chalcopyrite MgSiAs2 (I-42d) by G0W0 from r2SCAN → computed G₀W₀ quasiparticle band gap 2.09 eV; vs experiment: band gap 1.83 eV
Co3Mn (Pm-3m) by DFT (r2SCAN) → magnetic moment 2.25 Bohr magnetons per atom; vs experiment: Co0.75Mn0.25 (alloy, Fm-3m): saturation moment per atom 0.5 μB (magnetisation)
AlPr3N (Pm-3m) by DFT (r2SCAN) → density 6.00 g cm⁻³, E_hull (compound itself excluded from the hull) -55 meV/atom, density of states at the Fermi level 0.36 per eV per atom
BiAu2Sr2 (Cmmm) by r2SCAN+rVV10 → elongation ratio of the Wulff shape 1.16, flatness of the Wulff construction 1.061, fractional area of the dominant set of symmetry-equivalent faces on the Wulff polyhedron 27 %, Wulff-averaged surface energy 0.75 J/m2, formation energy of a 5 nm nanoparticle -0.701 eV per atom, sphericity of the equilibrium crystal shape 0.94
Co3Ir5 (C2/c), (110) surface by DFT (r2SCAN) → surface energy 2.67 J/m2
IrSbSe4 (C2/m) by r2SCAN+rVV10 → density 7.28 g cm⁻³, E_hull (compound itself excluded from the hull) -20 meV/atom, E_coh per atom 3.87 eV per atom
Cu2TbLiP2(0001) surface (P-3m1) by DFT (r2SCAN) (remark: on (0001), N next to Cu and Li, H to P) → DFT-r2SCAN energy of side-by-side NH3 dissociation products 0.46 eV
CdY2Ge2 (P4/mbm) by DFT (r2SCAN) → bulk modulus B0 80 GPa